bromosilane (Cmc2_1, orthorhombic), external pressure of 1 GPa | GW (G₀W₀@PBE) | theoretical minimum direct band gap: 7.287 eV
ScRhZn4 (F-43m, cubic), +1.2% [001] uniaxial strain | DFT-LDA | theoretical minimum direct band gap: 0.562 eV
Sn2S3Se (C2/m) | r²SCAN+D3(BJ)-ATM | theoretical minimum direct band gap: 1.154 eV
Au2P2Se3S (P1) | HSE06+D3(BJ) (remark: doubtful) | theoretical minimum direct band gap: 0.937 eV
ordered HgTeSe1.5S0.5 (Cm, monoclinic), +0.75% (001) biaxial strain | HSE06+D3(BJ) | theoretical minimum direct band gap: 1.077 eV | E_strain: 1.050 meV per atom | mean in-plane normal stress in the tension-positive convention: 0.874 GPa
LiGaSTe (Cc, monoclinic) | DFT-LDA | theoretical minimum direct band gap: 1.939 eV
tin(II) iodide (P3m1, trigonal), with the lattice vectors of PbI2 | DD-r²SCANH | theoretical minimum direct band gap: 2.845 eV [measured: SnI2 (layered 2H-PbI2 type (1T) monolayer, P-3m1): band gap = 2.9 eV (monolayer, film, scanning tunnelling spectroscopy)]
ordered In0.4Al0.6P (I-4m2, tetragonal), external pressure of 1 GPa | PBE0 | theoretical minimum direct band gap: 2.795 eV
Cd4BeTe5 (R3m, rhombohedral), -1% [0001] uniaxial strain | HSE06 hybrid DFT | theoretical minimum direct band gap: 1.795 eV
ordered Sn0.25Si0.25Ge0.5 (P-4m2, tetragonal), external pressure of 0.5 GPa | MS2 | theoretical minimum direct band gap: 0.533 eV
Ag2HgGeTe4 (I-42m, tetragonal), (100) biaxial strain, ε_∥ = +1.5%, ε_⊥ = 0 | HSE06 hybrid DFT | theoretical minimum direct band gap: 0.185 eV | E_strain: 3.988 meV per atom | mean in-plane normal stress in the tension-positive convention: 1.265 GPa
stannite Cu2HgSiTe4 (I-42m) | PBEsol+U | theoretical minimum direct band gap: 0.215 eV
RbScO2 (I-42d) | GW (G₀W₀@HSE06) | theoretical minimum direct band gap: 5.712 eV
Mn2GeSe4 (Cmmm, orthorhombic) | HISS (remark: not the ground state; doubtful) | theoretical minimum direct band gap: 1.197 eV
CaRuO4 (I4_1/a, tetragonal), -1% (001) biaxial strain | r²SCAN+rVV10 | theoretical minimum direct band gap: 0.849 eV
ordered Cd0.25Mg0.75S0.5Te0.5 (Pm, monoclinic), (001) biaxial strain, ε_∥ = +1.5%, ε_⊥ = 0 | GLLB-SC | theoretical minimum direct band gap: 2.176 eV